C7H5AlCl2O2 (P-1): theory against experiment

Volume
- calculated, rVV10: 12.96 Å³/atom
- calculated, HSE06+D3(BJ): 13.14 Å³/atom
- calculated, LDA: 12.11 Å³/atom
- calculated, r²SCAN+D4: 13.15 Å³/atom
- calculated, r²SCAN+rVV10: 12.9 Å³/atom
- calculated, vdW-DF3-opt2: 12.87 Å³/atom
- calculated, r²SCAN+D3(BJ): 13.05 Å³/atom
- expt.: 13.42 Å³/atom (100 K, diffraction)